Simulation summary

CsNiCl3-type cesium cadmium bromide, -0.5% uniaxial strain along [0001] by PBEsol (remark: doubtful) => hole conductivity effective mass (directional harmonic mean) 0.927 m0
BAlAsSb (space group Pmm2) by PBE => ΔH$_{f}$ 0.17 eV atom⁻¹
rock-salt lithium chloride (space group Fm$\bar{3}$m), at 4.5 GPa by r2SCAN => average volume per atom 14.9 Å^3/atom; vs measured: LiCl (Fm-3m) at ambient pressure: volume = 17.00 Å³/atom (diffraction)
Mn$_{2}$RuBa$_{3}$O$_{9}$ (space group R3m) by PET-OMat-S (machine-learned potential) (remark: doubtful) => average volume per atom 14.2 Å^3/atom
zirconium tetrachloride (space group P2/c), +0.75% biaxial strain in the (010) plane by LDA => computed minimum direct band gap 3.465 eV
TiYO$_{3}$ (space group P6$_{3}$/mmc) by PBEsol => ρ$_{calc}$ 4.914 g/cm^3, mean nearest-neighbour distance 2.032 Å, a 3.477 Å, unit-cell parameter c 11.93 Å, mean Ti-site bond distance (CN = 5) 1.992 Å
Si$_{7}$Ge (space group P$\bar{4}$3m) by GFN1-xTB (tight binding) => average volume per atom 22.3 Å^3/atom
calcium fluoride (space group P4$_{2}$/mnm) by PET-MAD-S 1.6+D3(BJ) (machine-learned potential) => average volume per atom 15.8 Å^3/atom; vs measured: CaF2 (Fm-3m): volume = 13.58 Å³/atom (diffraction)